{"compound": "4H-zinc monosulfide", "system": "input structure: variant 2 in space group P63mc", "method": "GGA-PBEsol", "V/N [A^3/atom]": 19.2, "expt.": "volume 19.81 Å³/atom (4-layer polytype, diffraction)"}
{"compound": "InGa3Se4", "space_group": "Cm, #8", "method": "PBE+D3(BJ)", "V/N [A^3/atom]": 25.7}
{"compound": "platinum monogermanide", "space_group": "P213, #198", "method": "GGA-PBE", "V/N [A^3/atom]": 16.8, "expt.": "PtGe (Pnma): volume 16.14 Å³/atom (diffraction)"}
{"compound": "Ti4AgCu3", "space_group": "Amm2, #38", "system": "+1% isotropic strain within the (001) plane", "method": "PET-MAD-S 1.6 (machine-learned potential)", "V/N [A^3/atom]": 15.0}
{"compound": "ZrTi3Si2Ge2", "space_group": "Pmm2, #25", "system": "at 4 gigapascals", "method": "DFT-LDA", "V/N [A^3/atom]": 14.9}
{"compound": "Pd6GeSi2", "space_group": "P-62m, #189", "system": "+2% isotropic strain within the (0001) plane", "method": "MACE-MPA-0 (machine-learned potential)", "V/N [A^3/atom]": 14.8}
{"compound": "GeSiAs2Cl2", "space_group": "Pmm2, #25", "method": "PBE+D3(BJ)", "V/N [A^3/atom]": 25.5}
{"compound": "Mg3Mn3Al7", "space_group": "P63/mmc, #194", "method": "GGA-PBE", "V/N [A^3/atom]": 16.2}
{"compound": "IrCoSi2", "space_group": "P21, #4", "system": "uniaxial strain ∥ [001]: +2.4%", "method": "GGA-PBEsol", "V/N [A^3/atom]": 12.1}
{"compound": "HfSiO4", "space_group": "P-3m1", "method": "GGA-PBE", "V/N [A^3/atom]": 22.7, "expt.": "HfSiO4 (I41/amd): volume 10.73 Å³/atom (diffraction)"}
{"compound": "Ga2AlAs2Sb", "space_group": "Imm2, #44", "system": "uniaxial strain ∥ [100]: -1.5%", "method": "r²SCAN", "V/N [A^3/atom]": 24.6}
{"compound": "Mg3ZnTe4", "space_group": "P-43m, #215", "system": "-2% isotropic strain within the (111) plane", "method": "GGA-PBE", "V/N [A^3/atom]": 32.4}
{"compound": "Na2Si2Se5", "space_group": "Cmcm", "system": "-0.75% biaxial strain in the (100) plane", "method": "GGA-PBEsol", "V/N [A^3/atom]": 26.1}
{"compound": "Ga2PAs", "space_group": "Cm", "system": "+3.6% biaxial strain in the (010) plane", "method": "GGA-PBEsol", "V/N [A^3/atom]": 22.8}
{"compound": "Sc2AlN3", "space_group": "C2/m", "method": "PET-MAD-S 1.6+D3(BJ) (machine-learned potential)", "V/N [A^3/atom]": 10.2}
{"compound": "CePdAs", "space_group": "P63/mmc, #194", "method": "GGA-PBEsol", "V/N [A^3/atom]": 20.5}
{"compound": "CdZnSiO4", "space_group": "Pmma, #51", "method": "MACE-MPA-0+D3(BJ) (machine-learned potential)", "V/N [A^3/atom]": 11.2}
{"compound": "Cs5LiSe3", "space_group": "P-62m", "system": "at 2 GPa", "method": "PET-OMAD-S (machine-learned potential)", "V/N [A^3/atom]": 36.1}
{"compound": "K2TaSbO6", "space_group": "Fm-3m, #225", "system": "at 9 gigapascals", "method": "GGA-PBE", "V/N [A^3/atom]": 12.4}
{"compound": "2H-WSe2", "space_group": "P63/mmc", "system": "at 2 GPa", "method": "r²SCAN+D3(BJ)", "V/N [A^3/atom]": 19.7, "expt.": "WSe2 (P63/mmc) at ambient pressure: volume 20.15 Å³/atom (diffraction)"}
{"compound": "Ga7Te10", "space_group": "R32, #155", "method": "GGA-PBEsol", "V/N [A^3/atom]": 30.7, "expt.": "volume 31.10 Å³/atom (diffraction)"}
{"compound": "ceria (ceric oxide)", "method": "GGA-PBE", "V/N [A^3/atom]": 13.8, "expt.": "volume 13.20 Å³/atom (diffraction)"}
{"compound": "InB5N6", "space_group": "P-62m", "system": "at 6 GPa", "method": "PET-OMAD-S+D3(BJ) (machine-learned potential)", "V/N [A^3/atom]": 9.0}
{"compound": "α-trizinc diphosphide", "space_group": "P42/nmc, #137", "system": "uniaxial strain ∥ [100]: +1.6%", "method": "GGA-PBE", "V/N [A^3/atom]": 18.9, "expt.": "unstrained Zn3P2 (P42/nmc): volume 18.59 Å³/atom (diffraction)"}